M'-type TaYO$_4$, r²SCAN-relaxed geometry / r2SCAN0 / theoretical minimum direct band gap: 7.23 eV; vs lab value: TaYO4 (C2/c): band gap = 5.0 eV (transmittance)
ZnSO$_4$·7H$_2$O (P2$_1$2$_1$2$_1$, No. 19) / PBE+D3 / modulus of elasticity in shear (isotropic): 12.3 GPa / orientation-averaged Young's modulus: 32.2 GPa / isotropic Poisson ratio ν: 0.312 / elastic constant C$_{11}$: 41.8 GPa / elastic constant C$_{12}$: 22.7 GPa / elastic constant C$_{13}$: 22.3 GPa
CsCl-type CsI (Pm-3m, No. 221) / HSE06+D3 / elastic constant C$_{33}$: 26.7 GPa / elastic constant C$_{44}$: 9.2 GPa / elastic constant C$_{66}$: 9.2 GPa; vs lab value: C44 = 6.2 GPa (single crystal, 293 K, ultrasonic)
orthorhombic perovskite OsNaO$_3$ / DFT (PBEsol) / modulus of elasticity in shear (isotropic): 93.2 GPa / orientation-averaged Young's modulus: 234 GPa / isotropic Poisson ratio ν: 0.257 / elastic constant C$_{11}$: 282 GPa / elastic constant C$_{12}$: 70.4 GPa / elastic constant C$_{13}$: 146 GPa
rock-salt EuS (Fm-3m, No. 225) / HSEsol (remark: without LO-TO splitting) / top zone-centre optical mode: 179 cm^-1; vs lab value: zone-centre TO phonon = 186.5 cm⁻¹ (cubic, 2 K, IR measurement)
MoVO$_5$ (P4/n, No. 85) / vdW-DF2 / local spin moment on V: 0.55 μB; vs lab value: ordered moment = 0.41 μB (for V, 2 K, neutron powder diffraction)
orthorhombic CaBr$_2$ / BEEF-vdW / unit-cell edge length a: 6.728 Å / lattice parameter b: 7.056 Å / cell parameter along the c axis: 4.411 Å; vs lab value: a = 6.584, b = 6.871, c = 4.342 Å (diffraction, on the paper's own axes)
beta-CdP2 (P43212) / DFT (PBEsol) / total (electronic + ionic) dielectric constant: 11.7
blue bronze Mo$_{10}$K$_3$O$_{30}$ / MS2 / ΔE$_f$: -2.02 eV atom⁻¹
Mg3Sb2 (P-3m1) / vdW-DF-cx / theoretical minimum direct band gap: 1.18 eV
spinel MnCr2S4 (Fd-3m) / OFR2 / unit-cell edge length a: 9.975 Å; vs lab value: a = 10.129 Å (spinel)
antifluorite K2O (Fm-3m) / B3LYP / volume: 22.4 Å³ per atom; vs lab value: volume = 22.22 Å³/atom (diffraction)
orthorhombic I / r2SCAN0 / optical dielectric constant: 5.68
fluorite TbO2 (Fm-3m), 4f electrons in the valence / B3LYP (remark: in its own antiferromagnetic order) / net magnetic moment μ: 0.00 μB per atom
rock-salt BaTe (Fm-3m) / r2SCANh / volume: 44.0 Å³ per atom; vs lab value: volume = 42.62 Å³/atom (diffraction)
Yb$_3$K$_6$P$_5$S$_{20}$ (C2/c, No. 15) / DFT-LDA / local spin moment on Yb: 0.59 μB
SnAg$_2$BaS$_4$ (I222, No. 23) / r2SCANh / unit-cell edge length a: 6.856 Å / lattice parameter b: 7.229 Å / cell parameter along the c axis: 8.184 Å; vs lab value: a = 6.885, b = 7.122, c = 8.136 Å (single crystal, single-crystal X-ray diffraction, on the paper's own axes)
In$_3$Pd$_2$ (P-3m1, No. 164) / revPBE / unit-cell edge length a: 4.659 Å / cell parameter along the c axis: 5.629 Å; vs lab value: a = 4.537, c = 5.508 Å
NaVSi2O6 (C2/c) / r2SCAN+rVV10 (remark: in its own antiferromagnetic order) / net magnetic moment μ: 0.00 μB per atom
MgBaF$_4$ (Cmc2$_1$, No. 36) / revPBE / unit-cell edge length a: 4.187 Å / lattice parameter b: 15.260 Å / cell parameter along the c axis: 5.992 Å; vs lab value: a = 4.121, b = 14.488, c = 5.815 Å (150 K, diffraction, on the paper's own axes)
NbCsB$_2$O$_6$ (Pmn2$_1$, No. 31) / PBE+D3 / volume: 14.9 Å³ per atom; vs lab value: volume = 14.58 Å³/atom (diffraction)
Sr2SnS3F2 (Pnma) / optB88-vdW / volume: 21.0 Å³ per atom; vs lab value: volume = 20.79 Å³/atom (diffraction)
cubic GaSb / r2SCAN0 / TO phonon frequency at Γ: 233 cm^-1; vs lab value: zone-centre TO phonon = 228 cm⁻¹ (table mostly at 300 K)
InLi (Fd-3m, No. 227) / r2SCAN+D4 / unit-cell edge length a: 6.802 Å; vs lab value: a = 6.792 Å (NaTl type, 300 K)